- hexagonal LuAlSn in #187: DFT-LDA cell volume per atom 21.1 Å³/atom
- orthorhombic Ti$_3$NbC$_2$N$_2$ in #65: MACE-MPA-0 (machine-learned potential) cell volume per atom 10.1 Å³/atom
- orthorhombic Al$_3$NPAs in #44, under uniaxial strain of -1% in the [010] direction: DFT (PBEsol) cell volume per atom 17.0 Å³/atom
- InSb-IV in #63: DFT (PBEsol) cell volume per atom 27.0 Å³/atom; vs observed: InSb (F-43m): volume = 33.85 Å³/atom (diffraction)
- tetragonal CoNiTe$_2$O$_2$ in #99, -1.2% (001) biaxial strain: DFT (PBEsol) cell volume per atom 17.2 Å³/atom
- triclinic RbBr$_3$ in #2: DFT-LDA cell volume per atom 36.6 Å³/atom
- rhombohedral CdCN$_2$ in #166: SevenNet-l3i5+D3(BJ) (machine-learned potential) cell volume per atom 13.4 Å³/atom; vs observed: volume = 13.10 Å³/atom (diffraction)
- cubic La$_4$NiPt$_3$Bi$_4$ in #215: DFT (PBEsol) cell volume per atom 26.4 Å³/atom
- Ti2MoRu in P4/mmm: TM cell volume per atom 15.0 Å³/atom
- rhombohedral PdAu$_2$Sn$_4$ in #166, under uniaxial strain of +3% in the [0001] direction: HISS+SOC cell volume per atom 22.8 Å³/atom
- orthorhombic TaNb$_2$Pt$_3$Al$_6$ in #65: PET-OMat-S (machine-learned potential) cell volume per atom 15.8 Å³/atom
- Sc2MnRu2Sn in C2/m: PET-OMat-S (machine-learned potential) cell volume per atom 16.8 Å³/atom
- tetragonal ScNb$_2$Al in #123: hybrid DFT (HSE06) cell volume per atom 18.3 Å³/atom
- tetragonal Cs$_2$NaLiTe$_2$ in #115: PET-OMat-S (machine-learned potential) cell volume per atom 39.0 Å³/atom
- tetragonal NiTa$_7$ in #123: PET-OMat-S (machine-learned potential) cell volume per atom 17.4 Å³/atom
- cubic Mn$_3$Pt in #221, +3% (110) biaxial strain: AM05 cell volume per atom 12.0 Å³/atom
- orthorhombic BaPtGaSn$_2$ in #42: OFR2 cell volume per atom 24.6 Å³/atom
- orthorhombic PbCdSn$_2$Se$_4$ in #47: DFT (PBEsol) cell volume per atom 25.8 Å³/atom
- 2H-NbSe$_2$, +1.5% (0001) biaxial strain: rVV10 cell volume per atom 23.5 Å³/atom; vs observed: unstrained NbSe2 (P63/mmc): volume = 21.44 Å³/atom (diffraction)
- PdAs2 in Pa-3: DFT-LDA cell volume per atom 17.5 Å³/atom; vs observed: volume = 17.87 Å³/atom (diffraction)
- rhombohedral In$_4$GaP$_3$Sb$_2$ in #160, at p = 8 GPa: DFT (PBEsol) cell volume per atom 24.8 Å³/atom
- tetragonal CdAg$_2$SnTe$_4$ in #121: hybrid DFT (HSE06) cell volume per atom 34.1 Å³/atom
- trigonal Ag$_5$Cu in #164: optB88-vdW cell volume per atom 16.7 Å³/atom
- monoclinic ZrO$_2$, under uniaxial strain of -1.2% in the [010] direction: rigid-ion Morse (force field) cell volume per atom 11.8 Å³/atom; vs observed: unstrained ZrO2 (P21/c): volume = 11.72 Å³/atom (diffraction)
- rhombohedral Ge$_4$SF$_6$ in #146, at p = 4.5 GPa: HSE06+D3(BJ) cell volume per atom 15.2 Å³/atom
- rhombohedral PtSn$_3$S$_8$ in #166: GAM cell volume per atom 23.8 Å³/atom
- CdZn3S3Te in Cm, -1.5% uniaxial strain along [100]: revPBE0 cell volume per atom 23.7 Å³/atom
- cubic Sc$_4$As$_3$Se in #221: SevenNet-l3i5 (machine-learned potential) cell volume per atom 20.8 Å³/atom
- ZnHg2SeTe2 in P3m1: PBE0 cell volume per atom 31.1 Å³/atom
- orthorhombic BaSrGa$_2$Si$_2$ in #25: DFT (PBEsol) cell volume per atom 24.6 Å³/atom
- tetragonal Hf$_2$Te in #139: DFT (PBEsol) cell volume per atom 21.2 Å³/atom
- trigonal SnGe in #156, at p = 3 GPa: PET-OMat-S (machine-learned potential) cell volume per atom 28.5 Å³/atom